How well do first-principles methods describe B2 AuZn (Pm-3m)?

Volume. In the lab it is 15.48 Å³/atom (diffraction). Calculations give 16.3 Å³/atom with CHGNet 0.3.0 (machine-learned potential), 14.91 Å³/atom with DFT (LDA), 15.23 Å³/atom with AM05, 15.11 Å³/atom with vdW-DF-cx, 15.32 Å³/atom with DFT-PBEsol, 15.63 Å³/atom with DFT-r2SCAN, 15.37 Å³/atom with SCAN, 15.48 Å³/atom with PBE+D3(BJ), 16.54 Å³/atom with rVV10, 16.16 Å³/atom with PET-OMat-S (machine-learned potential), 15.87 Å³/atom with DFT-HSE06, 15.84 Å³/atom with rev-vdW-DF2, 15.67 Å³/atom with rSCAN and 16.7 Å³/atom with RPBE.